When a neutral Si vacancy in Hf3Si3N8 (space group R3) (28-atom cell, from the pure elements) is calculated with GGA-PBEsol, the defect formation energy is 6.70 eV.
We ran MACE-MPA-0 (machine-learned potential) on a neutral O vacancy (site 1 of 6) in In2GaAlO6 (space group Cm) (30-atom cell, from the pure elements) and found that its defect formation energy is 4.40 eV.
We ran r²SCAN on neutral V_Si in Li2Si (space group R-3m) (24-atom host supercell) (remark: doubtful: the result may have an error that comes from the set-up or the analysis) and found that its mean outward shift of the defect site's first shell of neighbours is -0.336 Å.
When cubic vacancy-ordered double perovskite rubidium hexaiodostannate is calculated with BLYP, the energy of formation is -0.92 eV per atom.
When In_Si (site 1 of 2) in 4H-silicon carbide (doped at 1 in 16, biaxially strained by +1% in the (0001) plane) is calculated with GGA-PBEsol, the substitution energy is 4.15 eV.
We ran GGA-PBE on the (001) surface of Co2SbAsS2 (space group P21) (5.7 Å film) and found that its ionization potential is 4.51 eV.
We ran HSE06@PBE on a sheet of WS3 (space group P4/ncc) (3 layers) and found that its calculated band gap is 1.55 eV.
When Ti_Hf in a sheet of hafnium diselenide (HfSe2) (1 of 12 replaced) is calculated with SevenNet-0 (machine-learned potential), the substitution energy is 0.76 eV.
When ordered MoS1.75Se0.25 (space group P3m1) is calculated with r²SCAN (remark: doubtful: it includes the strain energy of another functional's geometry), the energy of formation is -0.96 eV per atom.
When MnSnSb2O8 (space group C2/m) is calculated with GGA-PBE, the energy of formation is -1.28 eV per atom.
When CrAu3 (space group Pm-3m) is calculated with SevenNet-0 (machine-learned potential), the energy of formation is 0.06 eV per atom.
We ran PET-OMat-S (machine-learned potential) on TiVC2 (space group R-3m) and found that its volume is 9.6 Å³ per atom.
When ordered Bi2Se0.5S2.5 (space group Pm) is calculated with r2SCAN+D4, the hole mass (harmonic mean over directions) is 0.671 m_e and the energy of mixing from Bi2Se3 and Bi2S3 in the R-3m structure is -2.757 meV/atom.
When the (100) surface of KNi2Se2 (space group I4/mmm) (7.7 Å film) is calculated with r²SCAN, the density of states within about 0.2 eV of the Fermi level is 0.944 states/eV per atom.
When the (11-20) face of BAlAsSb (space group P3m1) (3.8-Å-thick slab) is calculated with GGA-PBEsol, the surface energy is 0.23 J/m².
When a (11-20) film of CoAg (~8 Å thick ({110} of the parent cubic lattice), outermost Ag replaced by Pd) is calculated with GGA-PBE, the density of states within about 0.2 eV of the Fermi level is 1.173 states/eV per atom, the spin polarisation near the Fermi level is -76.78 % and the largest spin moment on one atom is 1.956 μB.
When the (110) surface of rock-salt TiN (space group Fm-3m) (5.9 Å film) is calculated with GGA-PBE, the density of states within about 0.2 eV of the Fermi level is 0.490 states/eV per atom.
When Cu2InAlO4 (space group P2/m) is calculated with PBE+D2 (remark: doubtful: it includes the strain energy of another functional's geometry), the energy of formation is -1.57 eV per atom.
When the (110) face of CuSn4 (space group Ccce) (8.3-Å-thick slab) is calculated with MS2, the work function is 4.14 eV.
We ran GGA-PBE on ReMoO6 (space group P4mm) and found that its calculated band gap is 0.00 eV.
When P_Ge in WGe (space group P213) (x_P = 25%) is calculated with GGA-PBE, the density of states within about 0.4 eV of the Fermi level is 0.603 states/eV per atom.
When β-molybdenum disilicide is calculated with vdW-DF-C09 (remark: doubtful: it includes the strain energy of another functional's geometry), the energy of formation is -0.52 eV per atom. In the lab, MoSi2 (I4/mmm) shows a formation enthalpy of -132 kJ/mol (298 K, Knudsen effusion).
We ran GGA-PBEsol on the (11-20) face of Nb2AlC MAX phase (4.7-Å-thick slab) and found that its calculated band gap is 0.00 eV. In the lab, bulk Nb2AlC (MAX phase, P63/mmc) shows a band gap of 0 eV (a metal, no gap).
We ran BLYP on Mg2Ge2C2SeS (space group Fmm2) (remark: doubtful) and found that its mean electron mass is 0.40 electron masses.
We ran LDA on a sheet of TiPS3 (space group R-3) (3 layers) (remark: doubtful) and found that its net moment is 0.00 μB per atom.
We ran r²SCAN on Ta_Ti in Ti2CSn MAX phase (x_Ta = 6.25%) and found that its lattice constant a is 3.172 Å, its lattice constant c is 13.73 Å, its mean distance from the doped site to its 3 nearest neighbours is 2.158 Å and its change in volume per atom is 0.273 %.
When hafnium germanate (HfGeO4) (space group Cmmm) is calculated with r²SCAN, the mean electron mass is 0.37 electron masses.
When a sheet of CdCl2-type nickel iodide (3L) is calculated with rev-vdW-DF2 (remark: not the ground state), the work function is 5.26 eV.
We ran GGA-PBE on neutral Hf_Sn in HfSn2Se6 (space group C2/m) (27-site supercell, all Δμ = 0 relative to the elemental phases) (remark: doubtful: it includes the strain energy of another functional's geometry) and found that its defect formation energy is -2.99 eV.
When Ti3Al5 (space group Pmmm) is calculated with GGA-PBE, the density of states within about 0.4 eV of the Fermi level is 0.588 states/eV per atom.
When the (110) face of ordered Ba0.5Sr0.5O (space group P4/mmm) (10.7-Å-thick slab) is calculated with PW91 (remark: doubtful: it includes the strain energy of another functional's geometry), the surface energy is 0.30 J/m².
We ran CHGNet 0.3.0 (machine-learned potential) on the (110) face of tetrataenite (NiFe) (10.7-Å-thick slab) and found that its surface energy is 1.35 J/m².